Simulation summary

r²SCAN+U run on tetragonal magnesium vanadium oxide (Mg2VO4) (P4_122) (remark: the magnetic order is undecided) finished: magnetization M = 0.1 μB per atom
HSE06 run on trigonal bismuth telluride (Bi4Te3) (P-3m1) finished: calculated band gap = 0.0 eV
r2SCAN run on xenotime-type GdAsO4 finished: magnetization M = 0.0 μB per atom
r²SCAN+U run on monoclinic potassium chromium chloride (KCrCl3) (Cc) finished: largest altermagnetic splitting between spin-up and spin-down bands = 0.16 eV, average AM spin splitting = 0.060 eV, energy gain of the most stable altermagnetic configuration over the lowest non-altermagnetic one = 11.5 meV per magnetic atom
PBE run on RbPbBr3 (Pnma) finished: heat of formation = -1.3 eV/atom
r2SCAN run on hexagonal lithium boride (Li3B2) (P-6m2) finished: shear modulus = 25 GPa, E-modulus = 61 GPa
r2SCAN run on β-HfNBr (R-3m) finished: atomic volume = 19 Å^3/atom; vs observed: HfNBr (Pmmn): volume 21.12 Å³/atom (diffraction)
r2SCAN run on PaSiN3 (R-3c) finished: magnetization M = 0.0 μB per atom
r²SCAN+rVV10 run on tetragonal barium lead titanium oxide (BaPb6Ti7O21) (P4mm) finished: heat of formation = -2.7 eV/atom
r2SCAN run on tetragonal zirconium titanium niobium arsenide (ZrTiNbAs) (I-4) finished: density = 7.01 g/cc, energy relative to competing phases = 140 meV/atom, cohesion energy = 5.59 eV/atom, total density of states (TDOS) at E_F = 0.87 per eV per atom
the Bethe-Salpeter equation (on r²SCAN's bands, from HSE06's gap) run on Cs2AgBiF6 (Fm-3m), gap: HSE06 finished: optical gap (first bright exciton, based on the HSE06 fundamental gap) = 4.20 eV
r2SCAN run on tetragonal Ti2CO (I4_1/amd) finished: atomic volume = 10 Å^3/atom
r²SCAN+rVV10 run on KTiF4 (P4/mmm) finished: density = 2.75 g/cc, energy relative to competing phases = 81 meV/atom, cohesion energy = 5.03 eV/atom
an optimally tuned hybrid with spin-orbit coupling run on double perovskite Cs2AgInBr6 (Fm-3m) finished: calculated band gap = 2.5 eV; vs observed: optical gap 2.36 eV (powder, diffuse reflectance)
PBE run on cubic CeMgAg2 intermetallic (Fm-3m) finished: largest atomic magnetic moment = 0.80 μ_B, net magnetization = 0.00 T, absolute value of the spin polarization at E_F = 0.0 %, energy gain of the FM state over the most stable alternative spin configuration = -8 meV per magnetic atom
r2SCAN run on rhombohedral Cs2Hg3In intermetallic (R-3m) finished: heat of formation = -0.2 eV/atom
r2SCAN run on SrCa2Ga6 (P6/mmm) finished: shear modulus = 35 GPa, E-modulus = 86 GPa
HSE06 run on cubic BaSrBiTaO6 (F-43m) finished: calculated minimum direct band gap = 3.53 eV
r²SCAN+rVV10 run on orthorhombic RbBe2CN3 (Pmma) finished: bulk modulus K = 80 GPa
PBE run on tetragonal CsAlGeO4 (I-4) finished: heat of formation = -2.2 eV/atom
r2SCAN run on orthorhombic vanadium gallium nitride (V3GaN) (Cmcm), no spin finished: density = 6.68 g/cc, cohesion energy = 5.10 eV/atom, total density of states (TDOS) at E_F = 0.676 per eV per atom
r²SCAN+rVV10 run on monoclinic cesium bismuth mercury bromide (CsBiHg2Br6) (Pc) finished: density = 5.93 g/cc, energy relative to competing phases = 17 meV/atom, cohesion energy = 2.32 eV/atom
r2SCAN run on NbW9 (P4/mmm) finished: magnetization M = 0.0 μB per atom
HSEsol run on hexagonal rubidium scandium chloride (RbScCl3) (P6_3/mmc) finished: atomic volume = 27 Å^3/atom